DFT results

Crystal, Space group, System, Theory, Result, measured
orthorhombic AuN3Si2, "Cmc2_1, no. 36", -, HSE06@PBE, computed smallest direct gap 2.870 eV, -
monoclinic K6O7Si2, "P2_1/c, no. 14", at 4 GPa, DFT-PBE, mean atomic volume 16.3 Å3/atom, K6O7Si2 (P21/c) at ambient pressure: volume = 17.05 Å³/atom (diffraction)
Ba2ZrPbO6, I4/m, -, DFT (LDA), computed bandgap energy 2.43 eV, -
Li3Pb, Fm-3m, on the lattice of Li3Ga, DFT-PBE, bulk modulus B0 46 GPa, -